Simulation summary

When triclinic Fe4 Li2 S7 (#1) (compare: mixture) is calculated with LDA, the volume in LDA is 15.13 Å³ per atom, the formation energy in LDA is -0.535 eV per atom and the largest moment on an atom in LDA is 0.00 μB. When B5CN (C2) is calculated with GGA-PBE, the formation energy is -0.30 eV per atom. When orthorhombic As1 Co1 Hf1 (#62) (no spin) is calculated with GGA-PBE, the density is 11.56 g/cm³, the cohesive energy is 5.59 eV/atom and the states at Fermi level is 0.12 per eV per atom. We ran HSE on monoclinic As4 Ga2 Sr3 (#15) and found that its calculated band gap is 1.36 eV. We ran r²SCAN on rhombohedral Ce1 N3 Th1 (#166) and found that its calculated least direct gap is 0.59 eV. We ran GGA-PBE on tetragonal Mn2 Pd1 Pt1 (#139) and found that its formation energy is -0.38 eV per atom. We ran PBEsol+U, of the electrons alone, at long wavelengths on monoclinic As6 Mg4 Mn5 O24 (#14) and found that its refractive index is 1.817 and its birefringence is 0.080. We ran r²SCAN on beta-LiPb (#221) and found that its density is 8.01 g/cm³, its cohesive energy is 2.52 eV/atom and its states at Fermi level is 0.32 per eV per atom. When triclinic Fe1 O6 Sn2 Zn1 (#1) is calculated with r2SCAN+U (remark: the magnetic order is undecided), the net magnetic moment is 0.00 μB per atom. When orthorhombic Au1 Cu1 Gd2 Ge2 (#31) is calculated with r²SCAN, the net magnetic moment is 0.00 μB per atom. We ran HSE on cubic trisodium phosphide (#225) and found that its calculated band gap is 1.35 eV. We ran r²SCAN on tetragonal Ag1 Cl4 Nd1 (#88) and found that its density is 4.21 g/cm³ and its energy above competing phases is 25 meV/atom. We ran r²SCAN on alpha-copper(I) gallium oxide (no spin) and found that its calculated least direct gap is 2.20 eV. Measurements on CuGaO2 (Pna21) find a band gap of 1.47 eV (powder, diffuse reflectance absorption edge). When CsTlHgF6 (Pmmm) (no spin) is calculated with r2SCAN+rVV10, the volume is 21.2 Å³ per atom. When monoclinic Ag1 Cl6 Mn1 Na2 (#14) is calculated with r2SCAN+U, the net magnetic moment is 0.40 μB per atom. When monoclinic Cl6 K1 Os1 (#12) is calculated with r²SCAN, the calculated band gap is 1.26 eV. We ran HSE on tetragonal Ba3 N2 O1 Zn1 (#123) and found that its calculated band gap is 1.31 eV. We ran GGA-PBE on Ti₂AlN MAX phase and found that its density is 4.29 g/cm³, its energy above competing phases is -50 meV/atom, its cohesive energy is 5.99 eV/atom and its states at Fermi level is 0.49 per eV per atom. Experimentally, Ti2AlN (P63/mmc) has a density of 4.31 g/cm³ (hexagonal H phase, 298 K, calculated from lattice parameters). When triclinic Br1 Cl2 I1 (#2) is calculated with r2SCAN+D4, the calculated band gap is 1.78 eV. When tetragonal Al6 Ta1 Ti1 (#123) is calculated with GGA-PBE, the shear modulus is 98 GPa and the Young's modulus is 230 GPa. We ran GGA-PBE on trigonal sodium dichromate(VI) (#162) and found that its volume is 17.8 Å³ per atom. Measurements on Na2Cr2O7 (P-1) find a volume of 14.51 Å³/atom (diffraction). When Zr2MnIrSi2 (Pmc21) is calculated with r²SCAN, the bulk modulus is 169 GPa. We ran r²SCAN on tetragonal Ir1 O5 Pt1 Sr2 (#83) (no spin) and found that its shear modulus is 39.3 GPa and its Young's modulus is 109 GPa. When CsYCuSe3 (Cmcm) is calculated with r2SCAN+rVV10, the density is 5.05 g/cm³, the energy above competing phases is 37 meV/atom, the cohesive energy is 4.29 eV/atom and the states at Fermi level is 0.59 per eV per atom. We ran GGA-PBE on rhombohedral Ir2 Lu1 (#166) and found that its shear modulus is 84 GPa and its Young's modulus is 222 GPa. We ran r²SCAN on tetragonal calcium pernitride (#139) and found that its density is 2.92 g/cm³, its energy above competing phases is -71 meV/atom and its cohesive energy is 4.53 eV/atom. When defect chalcopyrite HgIn₂Te₄ is calculated with r2SCAN+rVV10, the density is 6.35 g/cm³, the energy above competing phases is -26 meV/atom and the cohesive energy is 2.67 eV/atom. As measured, HgIn2Te4 (I-4) has a density of 6.3 g/cm³ (defect chalcopyrite, structure assignment uncertain). We ran r2SCAN+U+rVV10 on trigonal Cl6 Rb2 Ti1 V1 (#164) and found that its largest atomic moment is 2.45 μB, its magnetisation is 0.00 T and its lead of parallel spins over the best other order is -1 meV per magnetic atom. When orthorhombic Au2 Ba1 P4 (#70) is calculated with r²SCAN, the volume is 24.1 Å³ per atom. Experimentally, it has a volume of 22.54 Å³/atom (293 K, diffraction). We ran HSE on tetragonal calcium metaborate (#82) and found that its calculated band gap is 8.68 eV. When triclinic O12 Y4 Zr3 (#1) is calculated with r²SCAN, the formation energy is -3.82 eV per atom. When CsK3O(NO2)2 (Immm) is calculated with r²SCAN (remark: the magnetic order is undecided), the net magnetic moment is 0.01 μB per atom.